* Sc<sub>2</sub>MoMn in #99: r²SCAN bandwidth of hyperbolic dispersion 0.00 eV, average interband contribution to Im(ε) in the 800–2500 nm range 43
* EuGdAgTe<sub>3</sub> in #11: r2SCAN+rVV10 n(Ag 4d) per atom summed over filled states 9.9, normalized first moment of the occupied Ag 4d projected density of states about E<sub>F</sub> -5.05 eV, n(Eu 5d) per atom summed over filled states 1.5, n(Eu 4f) per atom summed over filled states 6.9, normalized first moment of the occupied Eu 4f projected density of states about E<sub>F</sub> -0.11 eV, n(Gd 5d) per atom summed over filled states 2.0
* Cs<sub>2</sub>Li<sub>2</sub>PaS<sub>4</sub> in #12: r2SCAN+rVV10 average partial charge on cesium by Bader partitioning 0.79 e, average partial charge on lithium by Bader partitioning 0.87 e, average partial charge on protactinium by Bader partitioning 2.23 e, average partial charge on sulfur by Bader partitioning -1.39 e
* MnSi (manganese monosilicide) in #14: r²SCAN log-log slope of magnetic moment versus volume 1.02, bulk modulus (K) 182 GPa [measured: MnSi (P213): bulk modulus = 167 GPa (X-ray diffraction in a diamond anvil cell)]